Calculated properties

When Au2S (Pn-3m) at ambient pressure is measured, the volume is 21.09 Å³/atom (diffraction). With PBEsol, we obtain for Au₂S (gold(I) sulfide) (Pn3̄m) (at 1.5 GPa) (remark: doubtful) a V/N of 24.0 Å³ per atom.

Calculations on ZrSiC₂ (Cm) (at 1.5 GPa) with HSE06@PBE yield a computed minimum vertical band gap of 0.902 eV.

With SevenNet-0 (machine-learned potential), we obtain for SrCaCo₄As₄ (C2/m) a GH of 16.22 GPa and a VRH-averaged elastic modulus E of 45.29 GPa.

Experimentally, unstrained SrSe (Fm-3m) has a band gap of 3.81 eV (single crystal, optical spectra). With GW (G0W0 from PBE), we obtain for SrSe (Fm-3m) (on the lattice of SrTe) a computed bandgap energy of 3.58 eV.

With PBEsol, we obtain for SnZrS₂ (R3̄m) a density of states within about 0.2 eV of the Fermi energy of 0.562 states/eV per atom and a mean Fermi velocity ⟨vF⟩ of 5.487 10⁵ m/s.

Calculations on RhS2 (Pa-3) with r²SCAN yield a density of states within about 0.4 eV of the Fermi energy of 0.702 states/eV per atom.

When Sr2CuTeO6 (I4/m) is measured, the ordered moment is 0.69 μB (for Cu, at 1.5 K, by neutron diffraction) and the Debye temperature is 381 K (polycrystal, calorimetric, T^3 term of the heat capacity below 10 K). With r2SCAN+rVV10, we obtain for double perovskite strontium copper tellurate a C44 of 47.29 GPa, a maximum local spin moment of 0.696 μ_B, a Voigt-Reuss-Hill Poisson ratio ν_VRH of 0.318, a longitudinal wave velocity of the polycrystalline aggregate of 5.899 km s⁻¹, a S-wave velocity of the polycrystalline material of 3.050 km s⁻¹ and a θD from the mean sound velocity of 439.0 K.

Calculations on A15 V3Ga (Pm-3n) (+3.6% shear strain between [001] and [110]) with SevenNet-0 (machine-learned potential) yield an energy relative to the unstrained structure of 2.598 meV atom⁻¹ and a tangential stress of 1.693 GPa.